First-principles data

## rubidium hyperoxide (RbO$_{2}$) (space group I4/mmm), fixed BaO$_{2}$ cell
PET-OMAD-S (machine-learned potential) results
elastic stiffness coefficient c$_{11}$: 76.72 GPa
elastic stiffness coefficient c$_{12}$: 91.77 GPa
elastic stiffness coefficient c$_{13}$: 12.27 GPa
elastic stiffness coefficient c$_{33}$: 103.0 GPa
elastic stiffness coefficient c$_{44}$: -4.24 GPa

## Ru$_{2}$GeTa (space group P4/mmm)
DFT (PBEsol) results
remark: doubtful: the cell is unstable against strain in DFT
elastic stiffness coefficient c$_{11}$: 79.40 GPa
elastic stiffness coefficient c$_{12}$: 268.9 GPa
elastic stiffness coefficient c$_{13}$: 286.4 GPa
elastic stiffness coefficient c$_{33}$: 257.0 GPa
elastic stiffness coefficient c$_{44}$: 71.60 GPa

## TaWCu2 (space group Fm-3m)
DFT (PBEsol) results
remark: doubtful: the cell is unstable against strain in DFT
elastic stiffness coefficient c$_{11}$: 81.86 GPa
elastic stiffness coefficient c$_{12}$: 304.3 GPa
elastic stiffness coefficient c$_{44}$: 94.42 GPa

## lead mercury telluride (Pb$_{2}$HgTe$_{3}$) (space group P$\bar{3}$m1)
PET-OMAD-S (machine-learned potential) results
elastic stiffness coefficient c$_{11}$: 50.25 GPa
elastic stiffness coefficient c$_{12}$: 44.91 GPa
elastic stiffness coefficient c$_{13}$: 37.19 GPa
elastic stiffness coefficient c$_{33}$: 56.93 GPa
elastic stiffness coefficient c$_{44}$: 2.81 GPa

## ScAuC (space group P63mc)
PET-OMat-S (machine-learned potential) results
elastic stiffness coefficient c$_{11}$: 145.8 GPa
elastic stiffness coefficient c$_{12}$: 147.1 GPa
elastic stiffness coefficient c$_{13}$: 74.70 GPa
elastic stiffness coefficient c$_{33}$: 121.8 GPa
elastic stiffness coefficient c$_{44}$: 55.28 GPa

## Ti-W-Ru-Al compound TiWRuAl (space group F$\bar{4}$3m)
DFT (PBEsol) results
remark: doubtful: the cell is unstable against strain in DFT
elastic stiffness coefficient c$_{11}$: 188.1 GPa
elastic stiffness coefficient c$_{12}$: 221.3 GPa
elastic stiffness coefficient c$_{44}$: 62.15 GPa

## cadmium zinc germanide (Cd$_{2}$ZnGe) (space group F$\bar{4}$3m)
DFT (PBEsol) results
remark: doubtful: the cell is unstable against strain in DFT
elastic stiffness coefficient c$_{11}$: 54.24 GPa
elastic stiffness coefficient c$_{12}$: 74.78 GPa
elastic stiffness coefficient c$_{44}$: 0.16 GPa

## Pd-Ti compound PdTi (space group P4/mmm), fixed PdCd cell
SevenNet-0 (machine-learned potential) results
elastic stiffness coefficient c$_{11}$: 71.08 GPa
elastic stiffness coefficient c$_{12}$: 85.59 GPa
elastic stiffness coefficient c$_{13}$: 90.92 GPa
elastic stiffness coefficient c$_{33}$: 115.2 GPa
elastic stiffness coefficient c$_{44}$: 6.79 GPa

## bcc elemental rubidium
PET-MAD-S 1.6 (machine-learned potential) results
elastic stiffness coefficient c$_{11}$: 2.56 GPa
elastic stiffness coefficient c$_{12}$: 2.59 GPa
elastic stiffness coefficient c$_{44}$: 1.90 GPa
experiment: C11 = 2.96 GPa (single crystal, 298 K), C12 = 2.44 GPa (single crystal, 298 K), C44 = 1.71 GPa (cubic, single crystal, 170 K)

## W-Ru-Al compound W$_{2}$RuAl$_{5}$ (space group P4/mmm)
MACE-MPA-0 (machine-learned potential) results
elastic stiffness coefficient c$_{11}$: 206.4 GPa
elastic stiffness coefficient c$_{12}$: 209.8 GPa
elastic stiffness coefficient c$_{13}$: 122.3 GPa
elastic stiffness coefficient c$_{33}$: 273.6 GPa
elastic stiffness coefficient c$_{44}$: 79.18 GPa

## MoSiC$_{2}$ (space group P$\bar{4}$m2)
PET-OMAD-S (machine-learned potential) results
elastic stiffness coefficient c$_{11}$: 326.9 GPa
elastic stiffness coefficient c$_{12}$: 106.5 GPa
elastic stiffness coefficient c$_{13}$: 195.2 GPa
elastic stiffness coefficient c$_{33}$: 339.0 GPa
elastic stiffness coefficient c$_{44}$: -16.68 GPa

## rutile hafnium(IV) oxide
PET-OMAD-S (machine-learned potential) results
elastic stiffness coefficient c$_{11}$: 184.0 GPa
elastic stiffness coefficient c$_{12}$: 264.1 GPa
elastic stiffness coefficient c$_{13}$: 147.6 GPa
elastic stiffness coefficient c$_{33}$: 462.8 GPa
elastic stiffness coefficient c$_{44}$: 99.80 GPa
highest phonon frequency at q = 0 for the cell used in the calculation: 772.3 cm⁻¹

## CaC2-I (space group I4/mmm)
DFT (PBEsol) results
elastic stiffness coefficient c$_{11}$: 104.3 GPa
elastic stiffness coefficient c$_{12}$: 31.93 GPa
elastic stiffness coefficient c$_{13}$: 16.97 GPa
elastic stiffness coefficient c$_{33}$: 249.9 GPa
elastic stiffness coefficient c$_{44}$: -2.11 GPa

## Ti-Pt-Al compound Ti$_{2}$PtAl (space group I4/mmm)
DFT (PBEsol) results
remark: doubtful: the cell is unstable against strain in DFT
elastic stiffness coefficient c$_{11}$: 143.5 GPa
elastic stiffness coefficient c$_{12}$: 173.9 GPa
elastic stiffness coefficient c$_{13}$: 145.9 GPa
elastic stiffness coefficient c$_{33}$: 242.3 GPa
elastic stiffness coefficient c$_{44}$: 99.90 GPa

## trititanium aluminide (Ti$_{3}$Al) (space group P6$_{3}$/mmc)
PET-OMAD-S (machine-learned potential) results
elastic stiffness coefficient c$_{11}$: -571.4 GPa
elastic stiffness coefficient c$_{12}$: 828.8 GPa
elastic stiffness coefficient c$_{13}$: 71.55 GPa
elastic stiffness coefficient c$_{33}$: 189.0 GPa
elastic stiffness coefficient c$_{44}$: 10.10 GPa
experiment: C11 = 183.2 GPa (single crystal, rectangular parallelepiped resonance), C12 = 89 GPa (single crystal, rectangular parallelepiped resonance), C13 = 61.2 GPa, C33 = 225.1 GPa (single crystal, rectangular parallelepiped resonance), C44 = 64.1 GPa (single crystal, rectangular parallelepiped resonance)

## NiGa2 (space group P-3m1)
DFT (PBEsol) results
remark: doubtful: the cell is unstable against strain in DFT
elastic stiffness coefficient c$_{11}$: 124.0 GPa
elastic stiffness coefficient c$_{12}$: 114.7 GPa
elastic stiffness coefficient c$_{13}$: 72.81 GPa
elastic stiffness coefficient c$_{33}$: 244.5 GPa
elastic stiffness coefficient c$_{44}$: 6.02 GPa